formula	space group	system	method	average volume per atom [Å3/atom]	experiment
Li₃RhO₄	Cmmm	-1% (010) biaxial strain	hybrid DFT (HSE06)	8.6	-
zinc-blende MgSe	F-43m	-	DFT-PBEsol	26.2	-
wurtzite ZnTe	P63mc	+1.5% biaxial strain in the (10-10) plane	PET-MAD-S 1.6 (machine-learned potential)	29.1	unstrained ZnTe (P63mc): volume = 27.59 Å³/atom (diffraction)
H₂InI₃Br₂	P1	-	r2SCAN+D4	34.8	-